compound & space group & system & functional & remark & calculated band gap [eV] & experiment \\
\hline
NaMgSb & P4/nmm, #129 & - & GW (G₀W₀@HSE06) & - & 1.96 & - \\
RbNaZn2P2 & P-3m1 & - & r²SCAN & - & 1.33 & - \\
Mg$_3$ZnO$_4$ & Cmmm, #65 & +1.2% biaxial strain in the (001) plane & r²SCAN & - & 4.05 & - \\
SrGeSeO$_6$ & P312, #149 & on the lattice of SrGeTeO6 & GW (G₀W₀@r²SCAN) & - & 4.71 & - \\
LiVSe$_3$ & Cm, #8 & - & r²SCANh & - & 1.32 & - \\
Y4ZnSi3 & P4/mmm & on the lattice of Y4ZnGa3 & r²SCAN & - & 0.00 & - \\
Nb3Mo4Cu & I4/mmm & - & HSE06 & - & 0.00 & - \\
Cd$_2$InPN$_4$ & Pmn2$_1$, #31 & - & SOGGA11-X & - & 3.36 & - \\
V$_4$Ni & Fmmm, #69 & - & r²SCAN & - & 0.00 & - \\
trigonal BaSi$_2$ & - & -0.75% biaxial strain in the (11-20) plane & HSE06 & - & 0.00 & unstrained BaSi2 (Pnma): band gap 1.24 eV (diffuse reflectance) \\
CaZn$_2$As$_2$ & P$\bar{3}$m1, #164 & - & LDA & - & 0.45 & - \\
AcHgO$_6$I & P312, #149 & -1.5% biaxial strain in the (0001) plane & HSE06 & - & 3.20 & - \\
Rb$_2$LaBiTe$_2$S$_2$ & P2/m, #10 & - & CAM-B3LYP & - & 4.82 & - \\
CuAuCdSiTe4 & I-4 & - & HSE06 & - & 0.89 & - \\
BaMgSe2 & Cm & - & DSH & - & 3.18 & - \\
Cu$_2$O$_3$ & Fdd2, #43 & - & r²SCAN & - & 0.42 & - \\
KGe2H3O5 & P1 & - & HSE06 & - & 3.13 & - \\
Y$_2$Ir$_2$Cu & Immm, #71 & - & HSE06 & - & 0.00 & - \\
Y$_4$Pt$_3$Pd & P4/mmm, #123 & - & HISS & - & 0.00 & - \\
L21 ScCu$_2$Ga & - & - & r²SCAN & - & 0.00 & - \\
Pb$_{2}$Mn$_{2}$Y & I4/mmm, #139 & - & r²SCAN & not the ground state & 0.00 & - \\
InGe$_2$SbSe$_5$ & P3m1, #156 & - & r²SCAN & - & 0.00 & - \\
Mo$_4$RuAlN$_2$ & P$\bar{6}$m2, #187 & on the lattice of Ti4RuAlN2 & HSE06 & - & 0.00 & - \\
LaNbO$_4$ & I4$_1$/amd, #141 & - & HSE06 & - & 5.68 & LaNbO4 (C2/c): optical gap 4.35 eV (from a fit that allows for excitons, at an unstated temperature, by diffuse reflectance, on a powder) \\
wurtzite BeTe & - & - & HSE06 & - & 2.94 & BeTe (zincblende, F-43m): band gap 2.7 eV \\
SSb2SeTe & P2/m & - & SOGGA11-X & - & 1.49 & - \\
HfCoGe$_2$ & P4/nmm, #129 & +1.5% biaxial strain in the (110) plane & r²SCAN+rVV10 & - & 0.00 & - \\
Nb$_4$Rh$_4$Sn$_3$Sb & P$\bar{4}$3m, #215 & +1% biaxial strain in the (111) plane & PBEsol & - & 0.00 & - \\
AgHfNbO5 & C2/c & - & optB88-vdW & - & 2.23 & - \\
AgAlS$_2$ & P$\bar{4}$m2, #115 & - & rSCAN & - & 2.05 & AgAlS2 (I-42d): band gap 3.13 eV (single crystal, room-temperature gap) \\
B2 RhAl & Pm-3m & -3% biaxial strain in the (110) plane, other dimensions held & HSE06 & - & 0.00 & - \\
SrLa$_2$Cu & P4mm, #99 & - & HSE06 & - & 0.00 & - \\